With DFT (r2SCAN), we obtain for Au substituting for Ru in TiNbRu2 (P4/mmm) (1 in 16) (remark: doubtful) an average DOS within approximately ±0.4 eV of the Fermi level of 0.699 states/eV per atom. Measurements on GaSe (phase not stated) find an ionisation energy of 5.4 eV. With DFT-LDA, we obtain for an ultrathin sheet of GaSe (No. 12) (N = 3 layers) an ionization potential of 5.13 eV. Calculations on V_Ga× (site 2 of 5) in Ga₅AlN₄P₂ (No. 156) (36-atom supercell, referenced to the pure elements) with DFT (PBE) yield a ΔEf of 3.28 eV. Calculations on Bi2O2Se (I4/mmm) with HSEsol yield a calculated lowest direct band-gap energy E_dir of 2.181 eV. With DFT (PBE), we obtain for Sc3AlN4 (Pm-3m) a calculated bandgap energy of 0.44 eV. Calculations on Pt5S2Se8 (P-3m1) with r²SCAN+rVV10 yield an average DOS within approximately ±0.4 eV of the Fermi level of 0.209 states/eV per atom. With DFT (PBE), we obtain for the (100) surface of Th2S3-type Ti2O3 (Pnma) (11.8 Å film) a mean NN distance of 2.001 Å, a separation of the film's two opposite outermost atomic planes of 12.36 Å and a shortest interatomic distance of 1.845 Å. Calculations on an ultrathin sheet of Bi₂SbAsSeTe₅ (No. 6) (N = 2 layers) with HSE06@PBE yield a calculated bandgap energy of 0.63 eV. Calculations on ScSbSe₂Te (No. 160) with hybrid DFT (HSE06) yield a calculated bandgap energy of 0.75 eV. Calculations on Sn₂PtS₃Se₃ (No. 8) with r²SCAN+rVV10 yield a calculated bandgap energy of 1.15 eV. Calculations on Li9BiSb2 (Immm) with DFT (r2SCAN) yield a cell volume per atom of 17.9 Å^3/atom. Calculations on tetragonal WSi₂ (001) (7.9 Å slab) with DFT (PBEsol) (remark: doubtful: it includes the strain energy of another functional's geometry) yield a surface formation energy of 2.72 J/m2. Calculations on RhPt (112̄0) (No. 166) (9.5 Å slab) with DFT (PBEsol) yield a mean NN distance of 2.639 Å, a separation of the film's two opposite outermost atomic planes of 8.011 Å and a shortest interatomic distance of 2.603 Å. With DFT (PBEsol), we obtain for V_Zr× in Zr₂Ta₃ (No. 166) (35-site supercell) an average DOS within approximately ±0.4 eV of the Fermi level of 1.242 states/eV per atom. Calculations on the (110) surface of TaReSi4 (C2/m) (9.0 Å film) with PET-OMAD-S (machine-learned potential) yield a surface formation energy of 1.90 J/m2. Calculations on HfVO₄ (No. 4) with DFT-LDA yield a highest spin moment of any atom of 0.947 μB. With PBE+D3(BJ), we obtain for V_Se× (site 1 of 4) in 4H-NbSe₂ (36-site supercell) (remark: doubtful) an average DOS within approximately ±0.4 eV of the Fermi level of 0.683 states/eV per atom. Calculations on Mg_In in InGaSSe (No. 187) (1 out of 8) with DFT-LDA (remark: doubtful) yield a net spin magnetisation per cell of 0.012 μB and a highest spin moment of any atom of 0.001 μB. With PET-OMat-S+D3(BJ) (machine-learned potential), we obtain for P_S (site 4 of 4) in Cd₂Zn₃S₄Se (No. 8) (1 out of 12) a substitutional energy of 2.12 eV. Calculations on Sn2Sb2Te5 (Cm) with DFT (PBEsol) yield a formation enthalpy of -0.15 eV/atom. Calculations on a neutral Ga vacancy (site 1 of 3) in InGa5As6 (Pmm2) (24-atom cell) with DFT (PBEsol) yield a mean outward relaxation of the nearest neighbours around the defect of -0.289 Å and a greatest distance moved by any host atom of 0.369 Å. In experiments on Ge2SSe (alloy, Pnma), the ionisation energy is 5.6 eV (XPS). With DFT (PBEsol), we obtain for an ultrathin sheet of Ge₂SSe (No. 11) (number of layers: 1) an ionization potential of 4.80 eV. With DFT (r2SCAN), we obtain for SiGe (Pmma) a lattice parameter along the a axis of 3.920 Å, a unit-cell parameter b of 3.925 Å and a unit-cell edge length c of 5.546 Å. Calculations on the (11-20) surface of In4GaSb5 (R3m) (9.3 Å film) with DFT (PBE) yield an electron affinity of 3.86 eV.